NaCl-type potassium bromide, (001) surface plane, thickness t = 9.8 Å / WC / electron affinity 1.54 eV; vs expt.: KBr (Fm-3m): electron affinity = 0.9 eV (published photoelectric threshold minus luminescence-excitation gap)
tetragonal IrPd3 [I4/mmm], (100) surface plane, thickness t = 5.8 Å / HSE06 / work function 5.27 eV
tetragonal AgAl3 [P4/nmm], (101) surface plane, thickness t = 11.3 Å / HSE06 / work function 4.23 eV
cubic LiVOsSn [F-43m] / PBEsol / volume 14.6 Å³/atom